Simulation summary

TaNbC2 in P4/mmm
functional: r2SCAN
plasma energy: 7.9 eV
root mean square Fermi speed: 0.91 ×10⁶ m/s
states of both spins at Fermi level: 0.33 per eV per atom
electron phonon coupling lambda: 0.98
transport electron phonon coupling: 1.32
phonon energy below which half of the transport coupling lies: 17 meV

Heusler Co2ZrSn in Fm-3m
functional: PBEsol
plasma energy (carriers by spin, majority): 3.0 eV
states at Fermi level (carriers by spin, majority): 0.21 per eV per atom
electron phonon coupling lambda (carriers by spin, majority): 0.21
transport electron phonon coupling (carriers by spin, majority): 0.23

Zr10Ga6C (zirconium gallium carbide) in P-31m
functional: r2SCAN
plasma energy: 2.3 eV
root mean square Fermi speed: 0.23 ×10⁶ m/s
coupling weighted logarithmic mean phonon energy: 13 meV
coupling weighted root mean square phonon energy: 18 meV
lambda times mean square phonon energy: 220 meV²
phonon energy below which half of lambda lies: 14 meV

intermetallic LaIrIn5 in P4/mmm
functional: r2SCAN
plasma energy (a): 5.0 eV
plasma energy (c): 4.0 eV

YPd5As (yttrium palladium arsenide) in P4/mmm
functional: r2SCAN
plasma energy: 3.2 eV
root mean square Fermi speed: 0.48 ×10⁶ m/s
coupling weighted logarithmic mean phonon energy: 13 meV
coupling weighted root mean square phonon energy: 16 meV
lambda times mean square phonon energy: 57 meV²
phonon energy below which half of lambda lies: 14 meV

LaFeCoC2 (lanthanum iron cobalt carbide) in I-4m2
functional: r2SCAN
plasma energy (a): 3.7 eV
plasma energy (c): 4.0 eV

Zr2NiAs2 in P63/mmc
functional: r2SCAN
plasma energy: 2.3 eV
root mean square Fermi speed: 0.48 ×10⁶ m/s
coupling weighted logarithmic mean phonon energy: 15 meV
coupling weighted root mean square phonon energy: 18 meV
lambda times mean square phonon energy: 57 meV²
phonon energy below which half of lambda lies: 16 meV

antiperovskite InLa3N in Pm-3m
functional: r2SCAN
plasma energy: 3.1 eV
root mean square Fermi speed: 0.47 ×10⁶ m/s
states of both spins at Fermi level: 0.44 per eV per atom
electron phonon coupling lambda: 0.33
transport electron phonon coupling: 0.34
phonon energy below which half of the transport coupling lies: 13 meV

MoCoP2 (molybdenum cobalt phosphide) in P63/mmc
functional: r2SCAN
plasma energy: 4.4 eV
root mean square Fermi speed: 0.47 ×10⁶ m/s
coupling weighted logarithmic mean phonon energy: 22 meV
coupling weighted root mean square phonon energy: 28 meV
lambda times mean square phonon energy: 370 meV²
phonon energy below which half of lambda lies: 19 meV

ZrCu2Zn in Fm-3m
functional: r2SCAN
plasma energy: 4.5 eV
root mean square Fermi speed: 0.60 ×10⁶ m/s
states of both spins at Fermi level: 0.31 per eV per atom
electron phonon coupling lambda: 0.34
transport electron phonon coupling: 0.35
phonon energy below which half of the transport coupling lies: 9.7 meV

Sc3MgO in Pm-3m
functional: r2SCAN
plasma energy: 2.8 eV
root mean square Fermi speed: 0.33 ×10⁶ m/s
coupling weighted logarithmic mean phonon energy: 27 meV
coupling weighted root mean square phonon energy: 30 meV
lambda times mean square phonon energy: 190 meV²
phonon energy below which half of lambda lies: 26 meV

SnNb3S6 (tin niobium sulfide) in P6322
functional: PBEsol + spin-orbit coupling
plasma energy: 2.3 eV
root mean square Fermi speed: 0.37 ×10⁶ m/s
coupling weighted logarithmic mean phonon energy: 22 meV
coupling weighted root mean square phonon energy: 27 meV
lambda times mean square phonon energy: 200 meV²
phonon energy below which half of lambda lies: 22 meV

hexagonal WC in P-6m2
functional: r2SCAN
plasma energy: 3.1 eV
root mean square Fermi speed: 0.54 ×10⁶ m/s
coupling weighted logarithmic mean phonon energy: 43 meV
coupling weighted root mean square phonon energy: 59 meV
lambda times mean square phonon energy: 540 meV²
phonon energy below which half of lambda lies: 67 meV

intermetallic TaNb2Mo3 in P4/mmm
functional: r2SCAN
plasma energy: 7.9 eV
root mean square Fermi speed: 0.85 ×10⁶ m/s
states of both spins at Fermi level: 0.55 per eV per atom
electron phonon coupling lambda: 0.28
transport electron phonon coupling: 0.28
phonon energy below which half of the transport coupling lies: 24 meV

Sc5Bi4Se (scandium bismuth selenide) in I4/mmm
functional: r2SCAN
plasma energy: 2.6 eV
root mean square Fermi speed: 0.48 ×10⁶ m/s
coupling weighted logarithmic mean phonon energy: 11 meV
coupling weighted root mean square phonon energy: 14 meV
lambda times mean square phonon energy: 71 meV²
phonon energy below which half of lambda lies: 9.6 meV

intermetallic Sc5ZrZn4 in P4/mmm
functional: r2SCAN
plasma energy (a): 3.9 eV
plasma energy (c): 2.0 eV

orthorhombic Mo2C
functional: r2SCAN
plasma energy: 4.7 eV
root mean square Fermi speed: 0.44 ×10⁶ m/s
states of both spins at Fermi level: 0.54 per eV per atom
electron phonon coupling lambda: 0.69
transport electron phonon coupling: 0.70
phonon energy below which half of the transport coupling lies: 21 meV
lab value: electron–phonon coupling constant = 0.51 (polycrystal, by McMillan's formula, inverted McMillan formula)

Zr6Bi2P (zirconium bismuth phosphide) in P-62m
functional: PBEsol + spin-orbit coupling
plasma energy: 2.2 eV
root mean square Fermi speed: 0.22 ×10⁶ m/s
coupling weighted logarithmic mean phonon energy: 14 meV
coupling weighted root mean square phonon energy: 18 meV
lambda times mean square phonon energy: 200 meV²
phonon energy below which half of lambda lies: 16 meV

intermetallic Ba2IrCu in R3m
functional: r2SCAN
plasma energy (a): 1.8 eV
plasma energy (c): 2.6 eV

YPt2In in P63/mmc
functional: r2SCAN
plasma energy: 4.8 eV
root mean square Fermi speed: 0.54 ×10⁶ m/s
states of both spins at Fermi level: 0.60 per eV per atom
electron phonon coupling lambda: 0.44
transport electron phonon coupling: 0.46
phonon energy below which half of the transport coupling lies: 10 meV

intermetallic Ni2Zn11 in I-43m
functional: r2SCAN
plasma energy: 4.6 eV
root mean square Fermi speed: 1.07 ×10⁶ m/s
states of both spins at Fermi level: 0.09 per eV per atom
electron phonon coupling lambda: 0.14
transport electron phonon coupling: 0.16
phonon energy below which half of the transport coupling lies: 13 meV

Mn3AuN (manganese gold nitride) in Pm-3m
functional: PBEsol
plasma energy (carriers by spin, majority): 3.0 eV
states at Fermi level (carriers by spin, majority): 0.27 per eV per atom
electron phonon coupling lambda (carriers by spin, majority): 0.60
transport electron phonon coupling (carriers by spin, majority): 0.57
plasma energy (carriers by spin, minority): 2.1 eV
electron phonon coupling lambda (carriers by spin, minority): 0.29

Zr4Sb2AsP in P-3m1
functional: PBEsol + spin-orbit coupling
plasma energy (a): 2.4 eV
plasma energy (c): 1.8 eV

312 MAX phase SnTi3C2
functional: r2SCAN
plasma energy (a): 4.2 eV
plasma energy (c): 3.5 eV